Simulation summary

| formula | space group | system | method | remark | result | experiment |
|---|---|---|---|---|---|---|
| CeCu2Si2 | I4/mmm | - | r2SCAN+D4 | - | lattice constant a 4.048 Å; lattice constant c 9.890 Å | a = 4.092, c = 9.91 Å (198 K, diffraction) |
| inverse spinel CuFe2O4 | Imma | - | DFT (LDA) | - | lattice constant a 5.467 Å; lattice constant b 5.638 Å; lattice constant c 8.447 Å | - |
| VCo3 intermetallic | No. 194 | - | optB86b-vdW | - | lattice constant a 4.937 Å; lattice constant c 12.031 Å | a = 5.032, c = 12.27 Å (diffraction) |
| Rb2ZrF6 | P-3m1 | - | optB88-vdW | - | formation energy -3.63 eV/atom | - |
| CeIn3 intermetallic | No. 221 | - | DFT-PBEsol | - | volume 24.7 Å³/atom | volume 25.80 Å³/atom (diffraction) |
| palladium selenide (PdSe) | No. 135 | - | LAK | - | volume 21.4 Å³/atom | volume 19.50 Å³/atom (153 K, diffraction) |
| B2 NiAl | No. 221 | - | DFT-r2SCAN | - | formation energy -0.68 eV/atom | formation enthalpy -28.1 kcal/mol (298 K) |
| B2 ScRu | No. 221 | - | revPBE | - | lattice constant a 3.230 Å | a = 3.203 Å (experimental lattice constant quoted from earlier work) |
| spinel Sn3N4 | No. 227 | - | MS2 | - | lattice constant a 9.095 Å | a = 9.014 Å (powder X-ray diffraction) |
| corundum-type Mg4Ta2O9 | No. 165 | - | DFT (LDA) | without LO-TO splitting | highest zone-center phonon 819 cm-1 | highest zone-centre phonon 823 cm⁻¹ (powder, 84 K, Raman scattering) |
| KY(TeO3)2 | Pnma | on the r2SCAN structure | G₀W₀@HSE06 | - | theoretical least direct gap 5.63 eV | - |
| CsCl-type CsI | No. 221 | - | optB88-vdW | - | TO phonon at Γ 63.8 cm⁻¹ | zone-centre TO phonon 63.7 cm⁻¹ (table mostly at 300 K) |